BaSrCrTaO6 (F-43m) by Hartree-Fock (remark: not the ground state) → atomic volume 13.0 Å3/atom
ordered Cs0.5K0.5NaS (P4mm, no. 99) by DD-RSH-CAM → calculated Eg^dir 4.338 eV
CdPbSe2 (C2/m, no. 12) by mBEEF (remark: doubtful: it includes the strain energy of another functional's geometry) → mixing enthalpy with respect to Fm-3m PbSe and Fm-3m CdSe 10.30 meV/atom
FeCo4Pd (P2/m, no. 10) by optB88-vdW (remark: doubtful: it includes the strain energy of another functional's geometry) → E_form 0.06 eV per atom
In4GaN3As2 (R3m, no. 160) by optB86b-vdW → calculated band gap 0.00 eV
Rb2NbSeBrCl4 (I4mm, no. 107) by PET-MAD-S 1.6 (machine-learned potential) → Hill-averaged shear modulus GH 6.89 GPa, Young's modulus E in the Hill approximation 17.87 GPa, elastic modulus C11 27.18 GPa, elastic modulus C12 6.53 GPa, elastic modulus C13 11.41 GPa, elastic modulus C33 19.31 GPa
ordered Cd0.6Zn0.4Se0.2S0.6Te0.2 (Cm, no. 8) by SevenNet-l3i5 (machine-learned potential) → polycrystalline transverse sound velocity 1.885 km s⁻¹, elastic-constant Debye temperature TD 212.9 K
BaSbO3 (R3, no. 146) by HSE06 hybrid DFT → calculated Eg^dir 3.742 eV; vs expt.: BaSbO3 (breathing-distorted cubic perovskite, Fm-3m): smallest direct gap = 2.54 eV (powder, 300 K, diffuse reflectance spectroscopy)
Pd5Ge (C2/m, no. 12) by r2SCAN meta-GGA → mean density of states in a window of roughly ±0.2 eV centred on EF 0.550 states/eV per atom
LuO2 (C2/m, no. 12) by B3LYP → calculated Eg^dir 6.224 eV
Sr2NbO4 (I4/mmm, no. 139) by DFT (PBEsol) → E_form -2.88 eV per atom
CaCuO2 (P4/mmm) by DFT (PBEsol) → atomic volume 11.5 Å3/atom